Calculated properties

HfWO₄ (Cmmm) by PET-OMat-S (machine-learned potential) (remark: doubtful: it relaxed to a cell whose proportions differ from the given one's by over 8%) → V/N 12.6 Å3/atom
rock-salt TaC by r²SCAN → V/N 11.1 Å3/atom [measured: volume 11.04 Å³/atom (diffraction)]